DFT results

Q: What does PET-OMat-S (machine-learned potential) give for Pb₂CoZnS₄ (No. 123)?
A: The energy of formation is -0.24 eV per atom.

Q: What does PBE give for Nd2Co4Sn2Ge3 (Cmcm)?
A: The energy of formation is -0.33 eV per atom.

Task: estimate the PET-MAD-S 1.6 (machine-learned potential) result for ScVPSb (No. 186).
Answer: energy of formation -0.87 eV per atom

Task: estimate the SevenNet-l3i5 (machine-learned potential) result for Co₂GeSi (No. 4).
Answer: energy of formation -0.42 eV per atom

Task: estimate the PBE+U result for LiMn8O13 (R-3).
Answer: energy of formation -1.91 eV per atom

Task: estimate the PBE result for Dy₂Co₃Ga₉ (No. 63).
Answer: energy of formation -0.48 eV per atom

Task: estimate the WC result for K₂AuAsCl₆ (No. 225) (remark: doubtful: it includes the strain energy of another functional's geometry).
Answer: energy of formation -1.28 eV per atom

Q: What does SevenNet-l3i5 (machine-learned potential) give for EuGaAl₃ (No. 119)?
A: The energy of formation is -0.34 eV per atom.

Q: What does PET-MAD-S 1.6 (machine-learned potential) give for CdZn₄S₃Se₂ (No. 160)?
A: The energy of formation is -0.91 eV per atom.

Q: What does PET-OMat-S (machine-learned potential) give for Ge₂SSe (No. 166)?
A: The energy of formation is -0.20 eV per atom.

Task: estimate the PBE+U result for Zn₂Mn₃SbO₈ (No. 186).
Answer: energy of formation -1.93 eV per atom

Q: What does LDA give for MnTe₂ (No. 205) (remark: doubtful: it includes the strain energy of another functional's geometry)?
A: The energy of formation is -0.01 eV per atom.
Experiment gives it a formation enthalpy of -125 kJ/mol (at 298 K, from electromotive forces at 300–450 K).

Q: What does PBEsol give for ScAgS₂ (No. 160)?
A: The energy of formation is -1.27 eV per atom.

Task: estimate the PBE result for ZrHfO₄ (No. 123).
Answer: energy of formation -3.46 eV per atom

Task: estimate the PBEsol result for CoPdSi₂ (No. 123).
Answer: energy of formation -0.39 eV per atom

Q: What does PET-OMAD-S (machine-learned potential) give for In4NPAs2 (Pm)?
A: The energy of formation is -0.05 eV per atom.

Task: estimate the SevenNet-l3i5 (machine-learned potential) result for Pb2TiSnO6 (Fm-3m).
Answer: energy of formation -1.83 eV per atom

Task: estimate the TPSS result for A15 Nb₃Ga (remark: doubtful: it includes the strain energy of another functional's geometry).
Answer: energy of formation -0.22 eV per atom

Task: estimate the PET-MAD-S 1.6 (machine-learned potential) result for HfTaTi₂Si₄ (No. 47).
Answer: energy of formation -0.41 eV per atom

Q: What does PBE give for Ge₃As₄ (No. 176) (remark: doubtful: it includes the strain energy of another functional's geometry)?
A: The energy of formation is 0.20 eV per atom.

Task: estimate the PET-OMat-S (machine-learned potential) result for Pt₁₂ZnAl₃ (No. 123).
Answer: energy of formation -0.61 eV per atom

Q: What does PBEsol give for anatase TiO₂?
A: The energy of formation is -3.16 eV per atom.
In experiments on it, the formation enthalpy is -939.7 kJ/mol (anatase, 298 K).

Q: What does MACE-MPA-0 (machine-learned potential) give for MgCdSn₂Se₄ (No. 65)?
A: The energy of formation is -0.61 eV per atom.

Task: estimate the WC result for PbAl₂TiO₆ (No. 164) (remark: doubtful: it includes the strain energy of another functional's geometry).
Answer: energy of formation -2.41 eV per atom